Simulation summary

ZrPdSi2 (P4/mmm) / PBE (remark: without LO-TO splitting) / highest phonon wavenumber at q = 0 (without LO–TO splitting) 320 cm-1
CdHgS2 (No. 156), +1.5% (0001) biaxial strain / PBE (remark: without LO-TO splitting) / highest phonon wavenumber at q = 0 (without LO–TO splitting) 269 cm-1
PbBiGaTe4 (I-4m2) / MACE-MPA-0 (machine-learned potential) (remark: without LO-TO splitting) / highest phonon wavenumber at q = 0 (without LO–TO splitting) 167 cm-1
SiGe (Cm) / PBE (remark: without LO-TO splitting) / highest phonon wavenumber at q = 0 (without LO–TO splitting) 466 cm-1; vs experimental value: Si0.5Ge0.5 (diamond-type random alloy, Fd-3m): highest zone-centre phonon 490 cm⁻¹ (film, 300 K, Raman scattering)
ThCd2 (No. 191) / MACE-MPA-0 (machine-learned potential) (remark: without LO-TO splitting) / highest phonon wavenumber at q = 0 (without LO–TO splitting) 132 cm-1
SnSi3 (No. 42) / LDA (remark: without LO-TO splitting) / highest phonon wavenumber at q = 0 (without LO–TO splitting) 486 cm-1
Ba3HfF10 (No. 47) / SevenNet-0 (machine-learned potential) (remark: without LO-TO splitting) / highest phonon wavenumber at q = 0 (without LO–TO splitting) 521 cm-1
Li2CdSn (Fm-3m) / PET-MAD-S 1.6 (machine-learned potential) (remark: without LO-TO splitting) / highest phonon wavenumber at q = 0 (without LO–TO splitting) 310 cm-1
NaGaS2 (No. 187) / PBE+D3(BJ) (remark: without LO-TO splitting) / highest phonon wavenumber at q = 0 (without LO–TO splitting) 327 cm-1
MgSnN2 (No. 156) / PBE (remark: without LO-TO splitting) / highest phonon wavenumber at q = 0 (without LO–TO splitting) 643 cm-1
GaAlPSb (R3m), +1% biaxial strain in the (0001) plane / MACE-MPA-0 (machine-learned potential) (remark: without LO-TO splitting) / highest phonon wavenumber at q = 0 (without LO–TO splitting) 358 cm-1
AlN, -4.5% (11-20) biaxial strain / PBE (remark: without LO-TO splitting) / highest phonon wavenumber at q = 0 (without LO–TO splitting) 752 cm-1; vs experimental value: AlN (F-43m): highest zone-centre phonon 646 cm⁻¹ (film, infrared spectroscopic ellipsometry)
wurtzite BeO (P63mc), +2.4% biaxial strain in the (10-10) plane / PBE+D3 (remark: without LO-TO splitting) / highest phonon wavenumber at q = 0 (without LO–TO splitting) 851 cm-1; vs experimental value: unstrained BeO (bromellite, P63mc): highest zone-centre phonon 1097 cm⁻¹ (Raman)
InGaSeTe (No. 187), at a pressure of 4 GPa / PBE+D3(BJ) (remark: without LO-TO splitting) / highest phonon wavenumber at q = 0 (without LO–TO splitting) 294 cm-1
Hf2AgCd (No. 99) / PBE (remark: without LO-TO splitting) / highest phonon wavenumber at q = 0 (without LO–TO splitting) 156 cm-1
cubic ZrN / PBEsol (remark: without LO-TO splitting) / highest phonon wavenumber at q = 0 (without LO–TO splitting) 501 cm-1
CuIn2Sn2 (No. 15) / SevenNet-l3i5 (machine-learned potential) (remark: without LO-TO splitting) / highest phonon wavenumber at q = 0 (without LO–TO splitting) 143 cm-1
Li2BiNbO6 (No. 146) / PBE (remark: without LO-TO splitting) / highest phonon wavenumber at q = 0 (without LO–TO splitting) 716 cm-1
Co3Sn2Te2 (R-3m) / SevenNet-0 (machine-learned potential) (remark: without LO-TO splitting) / highest phonon wavenumber at q = 0 (without LO–TO splitting) 310 cm-1
TiMo (No. 65), uniaxially strained by -0.5% along [010] / SevenNet-l3i5 (machine-learned potential) (remark: without LO-TO splitting) / highest phonon wavenumber at q = 0 (without LO–TO splitting) 225 cm-1
B4N3P (No. 25) / PBE+D3(BJ) (remark: without LO-TO splitting) / highest phonon wavenumber at q = 0 (without LO–TO splitting) 1531 cm-1
NbAl (No. 187) / PET-OMat-S (machine-learned potential) (remark: without LO-TO splitting) / highest phonon wavenumber at q = 0 (without LO–TO splitting) 367 cm-1
HfTaO4 (No. 14) / SevenNet-0 (machine-learned potential) (remark: without LO-TO splitting) / highest phonon wavenumber at q = 0 (without LO–TO splitting) 561 cm-1
Mg2Pd (No. 180) / EAM (force field) (remark: doubtful: it relaxed to a cell whose proportions differ from the given one's by over 8%; without LO-TO splitting) / highest phonon wavenumber at q = 0 (without LO–TO splitting) 297 cm-1
Zn2SeTe (R3m) / PBE (remark: without LO-TO splitting) / highest phonon wavenumber at q = 0 (without LO–TO splitting) 204 cm-1
beta-quartz GeO2 (No. 180) / PBE (remark: without LO-TO splitting) / highest phonon wavenumber at q = 0 (without LO–TO splitting) 974 cm-1; vs experimental value: GeO2 (rutile, P42/mnm): highest zone-centre phonon 870 cm⁻¹ (B2g Raman)
WMoCSi (No. 25) / PBE (remark: without LO-TO splitting) / highest phonon wavenumber at q = 0 (without LO–TO splitting) 553 cm-1
LiIn3 (No. 221) / r2SCAN (remark: without LO-TO splitting) / highest phonon wavenumber at q = 0 (without LO–TO splitting) 217 cm-1
RuNiCl6, isolated sheet, -0.5% in-plane biaxial strain / MACE-MPA-0 (machine-learned potential) (remark: without LO-TO splitting) / highest phonon wavenumber at q = 0 (without LO–TO splitting) 307 cm-1
anti-NiAs-type NbN, uniaxially strained by +2.4% along [0001] / PBE (remark: without LO-TO splitting) / highest phonon wavenumber at q = 0 (without LO–TO splitting) 610 cm-1
TbCdAs (No. 187) / MACE-MPA-0 (machine-learned potential) (remark: without LO-TO splitting) / highest phonon wavenumber at q = 0 (without LO–TO splitting) 190 cm-1
Ba2AgAuBi2 (P-6m2), -1% uniaxial strain along [0001] / LDA (remark: without LO-TO splitting) / highest phonon wavenumber at q = 0 (without LO–TO splitting) 138 cm-1